bixbyite vanadium(III) oxide was studied in r2SCAN, where its lattice constant a equals 9.356 Å. As measured, V2O3 (Ia-3) has a = 9.394 Å (cubic bixbyite, 298 K, X-ray powder diffraction).
A (10-10) slab of Mg3Y3AuCu2 (space group No. 189) (12.8 Å film) was studied in r2SCAN, where its work function equals 3.10 eV.
Within r2SCAN+SOC, Ti_V (next to 4 Al, 1 Mn and 9 V) in V4MnAl (space group No. 123) (1 in 16) is found to have a substitution energy of -0.22 eV.
Within PET-OMat-S (machine-learned potential), a (001) slab of CaNi4Sn6 (space group No. 121) (9.4 Å film) is found to have a surface energy of 0.53 J/m².
Within PET-OMat-S (machine-learned potential), a neutral Cu interstitial in In7P3As4 (space group Imm2) (28-atom cell, from the pure elements) is found to have a formation energy of 1.11 eV.
Ag substituting for Zn in stannite Cu2ZnSiTe4 (space group I-42m) (1 in 4) was studied in r2SCAN, where its lattice constant a equals 5.994 Å, its lattice constant c equals 11.90 Å, its mean distance from the doped site to its 4 nearest neighbours equals 2.739 Å and its change in volume per atom equals 0.522 %.
Li4OCl2 (space group No. 139) was studied in vdW-DF3-opt2, where its volume equals 13.2 Å³ per atom.
Within r2SCAN, Sc4InC2S (space group No. 187) is found to have a formation energy of -1.16 eV per atom.
Within r2SCAN, a (11-20) film of AuSnAs (about 8 Å thick (on the ordered crystal's own axes)) is found to have a work function of 4.65 eV.
Sr2PtNSb (space group No. 123) was studied in HSE06, where its density of states within about 0.4 eV of the Fermi level equals 0.200 states/eV per atom.
Within BEEF-vdW, the (110) surface of Cu3AsTe4 (space group Pmn21) (10.9 Å film) is found to have a theoretical band gap of 0.00 eV.
Within PBEsol, La4Ni3PtSn2 (space group No. 8) is found to have a formation energy of -0.68 eV per atom.
Within HISS, the (11-20) surface of KIrF6 (space group R-3m) (11.4 Å film) is found to have a magnetic moment of 0.25 μB per atom.
Within HSE06, a (10-11) slab of hexagonal tantalum diboride (4.1 Å film) is found to have a density of states within about 0.2 eV of the Fermi level of 0.189 states/eV per atom.
Within PET-MAD-S 1.6 (machine-learned potential), neutral Va_Cu (site 1 of 5) in Ti6Cu5Al (space group No. 99) (48-atom cell, from the pure elements) is found to have a formation energy of 1.07 eV.
BiSbS3 (space group No. 12) was studied in HSE06+D3, where its volume equals 26.2 Å³ per atom.